Computed values

MACE-MPA-0 (machine-learned potential) predicts that YGa3N4 (R-3m) has a volume of 10.9 Å3/atom.
HSE gives o-hafnia (Pca21, No. 29) a calculated minimum direct energy gap of 6.241 eV. Experimentally, HfO2 (phase not stated) has a smallest direct gap of 5.9 eV.
PET-OMat-S (machine-learned potential) gives Ga3In4BN8 (Pm, No. 6) a volume of 13.0 Å3/atom.
GGA-PBEsol gives ordered Zn0.25Cd0.75S (Cm, No. 8) (uniaxial strain ε = +2% along [001]) a maximum distance from S to its first-shell neighbors of 2.557 angstrom and an average transverse strain of -0.699 %.
GW (G0W0 from PBE) gives cadmium(II) chloride (R-3m, No. 166) ((0001) biaxial strain, ε = +2%) a calculated band-gap energy of 5.21 eV. Measurements on unstrained CdCl2 (R-3m) find a band gap of 6.4 eV (single crystal, near-normal-incidence reflectance).
GGA-PBE gives rock-salt indium(III) nitride a volume of 13.0 Å3/atom. When InN (P63mc) is measured, the volume is 15.39 Å³/atom (diffraction).
rev-vdW-DF2 predicts that AlBN2 (Cm) (at 12 GPa) has a volume of 8.8 Å3/atom.
GGA-PBE gives TiSiC2 (P3m1, No. 156) a volume of 11.8 Å3/atom.
PBE+D3(BJ) gives selenium (C2/m, No. 12) a length of lattice vector a of 6.728 angstrom, a unit-cell parameter b of 3.790 angstrom, a lattice parameter c of 5.166 angstrom, a calculated density of 5.974 g/cm³, an average nearest-neighbour interatomic distance of 2.665 angstrom and a ∠(a, c) of the conventional cell of 91.26 °. Experimentally, Se (gray (metallic), hexagonal, P3121) has a density of 4.81 g/cm³ (293 K).
PW91 predicts that PdNiSi2 (P21/m) (+0.75% biaxial strain in the (001) plane) has an electronic DOS in a window of about ±0.2 eV centered on the Fermi energy of 0.322 states/eV per atom, a ΔE vs. the undeformed cell of 1.058 meV per atom and an average in-plane stress (tensile positive) of 1.704 GPa.
PET-MAD-S 1.6 (machine-learned potential) gives Hf2Ta3C5 (C2/m) (-3% uniaxial strain along [010]) a ΔE vs. the undeformed cell of 20.69 meV per atom and an applied uniaxial stress (σ > 0 for tension) of -19.85 GPa.
r²SCAN predicts that BiMg2Sb3O12 (Cmm2, No. 35) has a length of lattice vector a of 6.646 angstrom, a unit-cell parameter b of 6.674 angstrom, a lattice parameter c of 9.397 angstrom, a calculated density of 6.494 g/cm³ and an average nearest-neighbour interatomic distance of 1.997 angstrom.
MACE-MPA-0+D3(BJ) (machine-learned potential) predicts that GdBa2SbO6 (Fm-3m, No. 225) has a GH of 74.32 GPa, a modulus of elasticity (Hill average) of 186.7 GPa, a C11 of 259.1 GPa, a C12 of 61.83 GPa, a C44 of 61.41 GPa and a Poisson's ratio from the Hill-averaged bulk and shear moduli of 0.256.
r²SCAN gives Fe2AsO5 (C2/c, No. 15) a magnetization M of 0.00 μB per atom.
LDA gives Fe3GaC (Pm-3m) (no spin) an electronic DOS in a window of about ±0.4 eV centered on the Fermi energy of 1.339 states/eV per atom.
MACE-MPA-0 (machine-learned potential) predicts that Ta3SbSe10 (P4mm, No. 99) has an enthalpy of formation of -0.14 eV/atom.